Simulation summary

Q: What does r2SCAN meta-GGA give for SrMnGe₃O₉ (P-6c2)?
A: The magnetic moment per atom is 0.00 μB/atom.

Q: What does LDA+U give for trimanganese tellurate (R-3) (biaxially strained by -1.5% in the (11-20) plane) (remark: not the ground state)?
A: The magnetic moment per atom is 1.50 μB/atom.

Task: estimate the AM05+U result for Cs₂Fe₂Cl₃I₃ (Cm).
Answer: magnetic moment per atom 0.80 μB/atom

Q: What does DFT (PBE) give for CoNi₂Ti₂As₄ (cobalt nickel titanium arsenide) (Cmce)?
A: The magnetic moment per atom is 0.00 μB/atom.

In the lab, unstrained Fe0.5Ni0.5 (alloy, Fm-3m) shows a saturation moment per atom of 1.65 μB (magnetisation).
Task: estimate the r2SCAN meta-GGA result for tetrataenite (NiFe) (uniaxially strained by +1.5% along [001]).
Answer: magnetic moment per atom 1.76 μB/atom

Task: estimate the WC result for FeCoB₂ (iron cobalt boride) (Amm2).
Answer: magnetic moment per atom 0.20 μB/atom

Task: estimate the PW91 result for WVO₄ (tungsten vanadium oxide) (Cmmm).
Answer: magnetic moment per atom 0.36 μB/atom

Q: What does LAK give for C14 TiFe₂ (biaxially strained by -1.5% in the (0001) plane) (remark: doubtful)?
A: The magnetic moment per atom is 1.12 μB/atom.

Q: What does DFT-LDA give for Fe3Co3Pt2 (Pmmm) (+2.25% uniaxial strain along [100], other dimensions held)?
A: The magnetic moment per atom is 1.65 μB/atom.

Task: estimate the DFT (PBEsol) result for FeIn2S4 (Fd-3m) (+3.6% uniaxial strain along [001], other dimensions held).
Answer: magnetic moment per atom 0.57 μB/atom

Task: estimate the DFT (PBEsol) result for Sr2RuSnO6 (I4/m) (+3% uniaxial strain along [110]).
Answer: magnetic moment per atom 0.20 μB/atom

Task: estimate the DFT (PBE) result for La₂FeAlO₆ (lanthanum iron aluminum oxide) (R-3) (biaxially strained by +1.6% in the (0001) plane).
Answer: magnetic moment per atom 0.50 μB/atom

Q: What does DFT (PBE) give for the Fe-Co-Mn compound Fe₂CoMn (R-3m) (remark: doubtful)?
A: The magnetic moment per atom is 0.83 μB/atom.

Q: What does RPBE+U give for europium monotelluride (Fm-3m)?
A: The magnetic moment per atom is 3.50 μB/atom.

Q: What does DFT (PBE) give for Heusler TiCo2Mn (Fm-3m) (+1.2% shear strain between [110] and [001])?
A: The magnetic moment per atom is 1.24 μB/atom.

Q: What does WC give for Ti₃C₂Cr (P6₃/mmc)?
A: The magnetic moment per atom is 0.35 μB/atom.

Q: What does DFT (PBEsol) give for Sr₂HgCrS₄ (strontium mercury chromium sulfide) (P4/mmm) (+3% [001]/[100] shear strain)?
A: The magnetic moment per atom is 0.00 μB/atom.

Q: What does DFT (PBEsol) give for the Mn-Ni-Al compound MnNi₃Al₂ (P4/mmm) (uniaxially strained by -2.25% along [100])?
A: The magnetic moment per atom is 0.70 μB/atom.

Task: estimate the DFT (PBEsol) result for FeNiB2 (I-4m2).
Answer: magnetic moment per atom 0.22 μB/atom

Q: What does mBJ give for CaMnO3 (Pnma) (spins alternating (010) planes)?
A: The magnetic moment per atom is 0.00 μB/atom.

Q: What does DFT (PBE) give for MnSiSb₂ (P3m1) (biaxially strained by +3% in the (0001) plane)?
A: The magnetic moment per atom is 0.90 μB/atom.

Q: What does PBE0 give for monocalcium ferrite (I4₁/amd)?
A: The magnetic moment per atom is 0.00 μB/atom.

Task: estimate the PBE+U result for MnTa2O6 (P42/mnm).
Answer: magnetic moment per atom 0.56 μB/atom

Task: estimate the DFT (PBE) result for HfCrN (Cmmm) (+1.12% shear strain between [100] and [001]).
Answer: magnetic moment per atom 0.24 μB/atom